[DFT-r2SCAN] GaMgPr [P-62m, no. 189]: volume per atom = 25 A^3/atom; vs lab value: volume 24.39 Å³/atom (diffraction)